Calculated properties

At the MACE-MPA-0 (machine-learned potential) level, K2GaBiO4 in P2/m, monoclinic (remark: without LO-TO splitting) shows a highest phonon wavenumber at q = 0 (without LO–TO splitting) of 474 1/cm.

According to SevenNet-0 (machine-learned potential), NbRu2CN2 in Amm2, orthorhombic (remark: without LO-TO splitting) has a highest phonon wavenumber at q = 0 (without LO–TO splitting) of 540 1/cm.

According to r2SCAN, VRuCoSi3 in R3m (remark: without LO-TO splitting) has a highest phonon wavenumber at q = 0 (without LO–TO splitting) of 380 1/cm.

According to SevenNet-0 (machine-learned potential), Ni5In in P-62m, hexagonal (remark: without LO-TO splitting) has a highest phonon wavenumber at q = 0 (without LO–TO splitting) of 275 1/cm.

At the PET-MAD-S 1.6 (machine-learned potential) level, FeSi-type RuGe (remark: without LO-TO splitting) shows a highest phonon wavenumber at q = 0 (without LO–TO splitting) of 289 1/cm.

At the HISS level, ZnSnBi2 in I-42d, tetragonal (remark: without LO-TO splitting) shows a highest phonon wavenumber at q = 0 (without LO–TO splitting) of 176 1/cm.

At the rVV10 level, W4SeTe7 in Cm, monoclinic (+0.8% strain applied along the [001] axis) (remark: without LO-TO splitting) shows a highest phonon wavenumber at q = 0 (without LO–TO splitting) of 245 1/cm.

According to HSE06+D3(BJ), RuNO2F6 in Cmmm, orthorhombic (pressure: 6 GPa) (remark: without LO-TO splitting) has a highest phonon wavenumber at q = 0 (without LO–TO splitting) of 2543 1/cm.

According to PBEsol, vacancy-ordered double perovskite Cs2HfI6 (remark: without LO-TO splitting) has a highest phonon wavenumber at q = 0 (without LO–TO splitting) of 151 1/cm.

At the PET-MAD-S 1.6 (machine-learned potential) level, La2RuCuZn4 in Amm2, orthorhombic (remark: without LO-TO splitting) shows a highest phonon wavenumber at q = 0 (without LO–TO splitting) of 176 1/cm.

According to rVV10, monoclinic As2Se3 in P21/c (+0.75% biaxial strain in the (010) plane) (remark: without LO-TO splitting) has a highest phonon wavenumber at q = 0 (without LO–TO splitting) of 255 1/cm.

According to r2SCAN, SrFe2C2 in I4/mmm, tetragonal (remark: without LO-TO splitting) has a highest phonon wavenumber at q = 0 (without LO–TO splitting) of 604 1/cm.

As measured, unstrained CdTe (F-43m) has a highest zone-centre phonon of 141 cm⁻¹ (Raman scattering). At the r2SCAN level, cinnabar-type CdTe (+0.5% strain applied along the [1-100] axis) (remark: without LO-TO splitting) shows a highest phonon wavenumber at q = 0 (without LO–TO splitting) of 160 1/cm.

At the rVV10 level, ZrNb2Te6 in P-31m, trigonal (fixed ZrTi2Te6 cell) (remark: without LO-TO splitting) shows a highest phonon wavenumber at q = 0 (without LO–TO splitting) of 216 1/cm.

According to PET-MAD-S 1.6+D3(BJ) (machine-learned potential), CsRb2Ir3S6 in Cm, monoclinic (+1% isotropic strain within the (001) plane) (remark: without LO-TO splitting) has a highest phonon wavenumber at q = 0 (without LO–TO splitting) of 340 1/cm.

According to PET-MAD-S 1.6 (machine-learned potential), WO2 in Fm-3m, cubic (-1% isotropic strain within the (001) plane) (remark: without LO-TO splitting) has a highest phonon wavenumber at q = 0 (without LO–TO splitting) of 552 1/cm.

According to PBEsol, Hg3SeTe2 in I-4m2, tetragonal (-0.75% strain applied along the [100] axis) (remark: without LO-TO splitting) has a highest phonon wavenumber at q = 0 (without LO–TO splitting) of 149 1/cm.

According to r2SCAN, CsRb2InI6 in R3, rhombohedral (remark: without LO-TO splitting) has a highest phonon wavenumber at q = 0 (without LO–TO splitting) of 127 1/cm.

When CuAlS2 (I-42d) at ambient pressure is measured, the highest zone-centre phonon is 446 cm⁻¹ (single crystal, 300 K, Raman scattering). According to r2SCAN, CuAu-ordered CuAlS2 (pressure: 3 GPa) (remark: without LO-TO splitting) has a highest phonon wavenumber at q = 0 (without LO–TO splitting) of 473 1/cm.

According to PBEsol, K3Au2Br in P4/mmm (remark: without LO-TO splitting) has a highest phonon wavenumber at q = 0 (without LO–TO splitting) of 148 1/cm.

According to PBEsol, Ba4BiAsO8 in Cmmm, orthorhombic (+0.75% strain applied along the [100] axis) (remark: without LO-TO splitting) has a highest phonon wavenumber at q = 0 (without LO–TO splitting) of 644 1/cm.

According to HSE06, Ca2MgO3 in P-3m1 (remark: without LO-TO splitting) has a highest phonon wavenumber at q = 0 (without LO–TO splitting) of 574 1/cm.

At the BEEF-vdW level, MgHg3Te4 in Amm2, orthorhombic (remark: without LO-TO splitting) shows a highest phonon wavenumber at q = 0 (without LO–TO splitting) of 230 1/cm.

At the HSE06 level, SrPdZn in P-6m2 (remark: without LO-TO splitting) shows a highest phonon wavenumber at q = 0 (without LO–TO splitting) of 178 1/cm.